* SnS2 (space group Pbcn): HISS+SOC theoretical minimum vertical band gap 0.399 eV; vs lab value: SnS2 (CdI2 type, P-3m1): smallest direct gap = 2.88 eV (single crystal, forbidden direct transitions, optical absorption)
* ordered Sn0.25Si0.25Ge0.5 (space group C2/m): HSE06 hybrid DFT theoretical minimum vertical band gap 0.601 eV
* Cs2Pt3Se4 (space group Fmmm): HSE06 hybrid DFT theoretical minimum vertical band gap 2.469 eV
* zinc-blende BeO, under 2 GPa: DFT (PBEsol) theoretical minimum vertical band gap 7.566 eV; vs lab value: BeO (P63mc) at ambient pressure: band gap = 10.59 eV (ground-state structure, not zinc-blende)
* cubic BAs, uniaxial strain ∥ [001]: +2%, transverse dimensions constant: GFN1-xTB (tight binding) theoretical minimum vertical band gap 3.335 eV; vs lab value: unstrained BAs (zinc blende, F-43m): smallest direct gap = 4.12 eV (300 K, spectroscopic ellipsometry)
* Ba2LiAuO4 (space group P4/mmm): AM05 theoretical minimum vertical band gap 1.267 eV
* Pb5S2Se3 (space group I4/mmm): HSE06 hybrid DFT theoretical minimum vertical band gap 0.778 eV
* KAlO2 (space group Pna21): DFT-LDA theoretical minimum vertical band gap 3.763 eV
* CdS (space group P63mc), under 3 GPa: r2SCAN meta-GGA theoretical minimum vertical band gap 1.655 eV; vs lab value: CdS (sphalerite, F-43m) at ambient pressure: band gap = 2.42 eV (298 K)
* InAl2P3 (space group I-4m2), uniaxial strain ∥ [001]: +1%: TASK theoretical minimum vertical band gap 2.667 eV
* Ag2CuAsS4 (space group I-4): HSE12 theoretical minimum vertical band gap 2.071 eV, directional harmonic mean hole mass ⟨1/m_h*⟩⁻¹ 0.454 mₑ
* BaTiP2O8 (space group P-3m1): HSE06 hybrid DFT theoretical minimum vertical band gap 4.162 eV, elastic stiffness c11 40.28 GPa, elastic stiffness c12 258.7 GPa, elastic stiffness c13 31.43 GPa, elastic stiffness c33 78.75 GPa, elastic stiffness c44 -56.83 GPa
* AgCNS (space group Pnnm), biaxial ε_∥ = -1.5%, (001) plane: HSE06 hybrid DFT theoretical minimum vertical band gap 3.455 eV, strain energy per atom 0.604 meV/atom, average of the two in-plane principal stresses (tension taken as positive) -0.294 GPa
* CsTlIn2I4 (space group P2/m), uniaxial strain ∥ [010]: +0.5%: SCAN0 theoretical minimum vertical band gap 3.571 eV
* Au2CdSiSe2Te2 (space group C2): DFT (PBEsol) theoretical minimum vertical band gap 0.661 eV
* KHO (space group Cmc21): HSE06 hybrid DFT theoretical minimum vertical band gap 5.626 eV